Computed values

At the r2SCAN+U level, GeV2O6 (P-1) shows a calculated electronic band gap with the voids filled by Li atoms of 0.55 eV. According to DFT (r2SCAN), PdZr8As4Te8 (R-3m) has a bulk modulus of 59 GPa. According to RPBE, the (121) surface of Mn2Ga3 (P4/m) has a DFT-RPBE adsorption energy E_ads of H of -0.08 eV, a RPBE adsorption energy of OH of -0.13 eV and a ΔE(*H) − ΔE(*OH) (GGA-RPBE) of 0.04 eV. At the DFT (r2SCAN) level, CuV3N2 (P-6m2) shows a total magnetic moment per atom of 0.00 Bohr magnetons per atom. According to DFT (r2SCAN), β-triboron silicide has a calculated minimum direct band gap of 1.58 eV. Measurements on it find a band gap of 2.0 eV (diffuse reflectance). At the DFT (r2SCAN) level, the (110) surface of Ta3WNi2N (Fd-3m) (no spin) shows a surface formation energy of 3.20 J m-2. At the DFT (r2SCAN) level, GaRh3Se6 (I41/amd) shows a modulus of elasticity in shear of 33 GPa and a Young's modulus E of 85 GPa. According to DFT (r2SCAN), Mg2Sn3O8 (R-3m) has a ρ of 5.67 g cm⁻³, a formation energy ΔEcp relative to the most competing phases of 90 meV/atom and an E_coh per atom of 4.89 eV atom⁻¹. According to DFT (PBEsol), TlLa2O2 (I4/mmm) has a total magnetic moment per atom of 0.00 Bohr magnetons per atom. At the r2SCAN+rVV10 level, the Ag2HgSnS4(120) surface (Pmn21) (remark: perhaps lowered by a distortion) shows a surface formation energy of 0.32 J m-2. According to DFT (r2SCAN), the neutral point defect V(O) in CsBa3Ir6O19 (R3) (in the oxygen-rich limit) has a defect formation energy of 0.18 eV. According to DFT (r2SCAN), Nd8PoO3(AsO4)7F (P1) has an average volume per atom of 13.7 A^3/atom. At the DFT (r2SCAN) level, the PtHg2(211) surface (P4/mmm) shows a surface formation energy of 0.74 J m-2. According to DFT (r2SCAN), the Nb7MoCo8Sn8(100) surface (F-43m) (NSP calculation) has a surface formation energy of 2.32 J m-2. At the DFT (r2SCAN) level, ZnGa2SiN4 (Pmn21) shows a total magnetic moment per atom of 0.00 Bohr magnetons per atom. At the derived from HSE06, and from the study of self-trapping (r2SCAN+rVV10, with the carrier's self-interaction removed), with any spin-orbit correction level, ZnMoTeO6 (P21212) shows a calculated energy gap, corrected for any spin-orbit coupling, minus the depth of the self-trapped hole (STH) state measured from the VBM of 2.81 eV.